{"compound": "ordered Mg0.5Hg0.5SnP2", "space_group": "I-4", "system": "-0.8% strain applied along the [001] axis", "method": "MACE-MPA-0 (machine-learned potential)", "V/N [Å³/atom]": 25.5}
{"compound": "Sn2Au", "space_group": "I4/mcm", "method": "DFT-PBEsol", "computed energy gap [eV]": 0.00, "expt.": "Sn2Au (Pbca): band gap = 0 eV (a metal, no gap)"}
{"compound": "Al4P3N", "space_group": "Pm-3m", "method": "DFT-HSE06", "remark": "doubtful: the cell and its end members may not have kept one structure", "AlN–AlP mixing energy (Fm-3m endmembers as reference) [meV/atom]": 421.6}
{"compound": "cubic HgTe", "space_group": "F-43m", "system": "+1% strain applied along the [111] axis", "method": "DFT-r2SCAN", "strain energy Es [meV/atom]": 0.558, "uniaxial stress (tension positive) [GPa]": 0.515}
{"compound": "TiGe2", "space_group": "I4/mmm", "method": "SOGGA11", "V/N [Å³/atom]": 17.0, "expt.": "TiGe2 (Fddd): volume = 15.97 Å³/atom (diffraction)"}
{"compound": "full-Heusler GaMnCo2", "system": "under uniaxial strain of +4.5% in the [111] direction, other dimensions fixed", "method": "DFT-r2SCAN", "remark": "without LO-TO splitting", "ω_max(Γ) [cm⁻¹]": 270, "expt.": "GaMnCo2 (Fm-3m): highest zone-centre phonon = 260 cm⁻¹ (film, room-temperature infrared reflectance and transmittance)"}
{"compound": "Cu3Rb2KAsP", "space_group": "R3m", "method": "DFT-HSE06", "computed energy gap [eV]": 2.07}
{"compound": "Fe2Co3Ni", "space_group": "P4mm", "method": "DFT-PBEsol", "remark": "without LO-TO splitting", "ω_max(Γ) [cm⁻¹]": 318}
{"compound": "ordered Cd0.8Hg0.2Se", "space_group": "R3m", "system": "at 8 GPa", "method": "DFT-PBEsol", "V/N [Å³/atom]": 25.2}
{"compound": "ZrSHCl", "space_group": "R3m", "system": "+1.2% uniaxial strain along [1-100]", "method": "rVV10", "lowest Γ-point phonon frequency excluding acoustic modes (imaginary reported as negative) [cm⁻¹]": 172.4}
{"compound": "InGaAl2Sb2As2", "space_group": "Cm", "method": "DFT (LDA)", "remark": "doubtful: the gap is so narrow that the bands may be inverted", "effective mass of electrons [m₀]": 0.04}
{"compound": "Be2SnZn2S5", "space_group": "Imm2", "method": "DFT-PBEsol", "remark": "without LO-TO splitting", "ω_max(Γ) [cm⁻¹]": 594}